HfTiO4 (space group P21212), (010) surface, 5.1 Å film
functional: HSE06
calculated minimum direct band gap: 4.537 eV

Mg3H2Cl4 (space group I4/mmm), (100) surface, 14.6 Å film
functional: HSE06@PBE
calculated minimum direct band gap: 5.218 eV

SnSiO<sub>4</sub> (space group C2)
functional: r²SCAN
calculated minimum direct band gap: 3.350 eV

GaAlO<sub>3</sub>, (0001)-oriented film, about 9 Å thick, with yttrium in place of the outermost gallium
functional: PBE
calculated minimum direct band gap: 1.341 eV

Ru2GeSi (space group P21)
functional: PBE0+D3(BJ)
remark: doubtful: the step to a band edge, which was taken from another method's bands, may not hold here
calculated minimum direct band gap: 1.370 eV
measured: RuSi0.5Ge0.5 (alloy, P213): band gap = 0.2 eV (electrical transport)

InGaAlN<sub>3</sub>(11-20) surface (space group P3m1), 4.9 Å thick layer
functional: HSE06@PBE
calculated minimum direct band gap: 1.915 eV

SnGe2SeTe2 (space group P3m1), (11-20) surface, 4.2 Å film
functional: PBEsol
calculated minimum direct band gap: 1.000 eV

Ga<sub>5</sub>P<sub>2</sub>As<sub>3</sub> (space group R3m)
functional: PBEsol
calculated minimum direct band gap: 0.821 eV
measured: GaAs0.6P0.4 (alloy, F-43m): band gap = 1.91 eV (300 K)

Ba<sub>2</sub>PbAs<sub>2</sub>(100) surface (space group Cmc2<sub>1</sub>), 8.9 Å thick layer
functional: PBEsol+D3
calculated minimum direct band gap: 0.805 eV

Ga<sub>3</sub>Al<sub>2</sub>As<sub>4</sub>Sb(11-20) surface (space group R3m), 4.1 Å thick layer
functional: vdW-DF-cx
calculated minimum direct band gap: 1.813 eV

Ge<sub>2</sub>N<sub>2</sub>O (space group Cc)
functional: HSE06@PBE
calculated minimum direct band gap: 4.322 eV

W2Mo3S3Se7 (space group Cm), sheet, 2 layers
functional: r2SCANh
calculated minimum direct band gap: 1.929 eV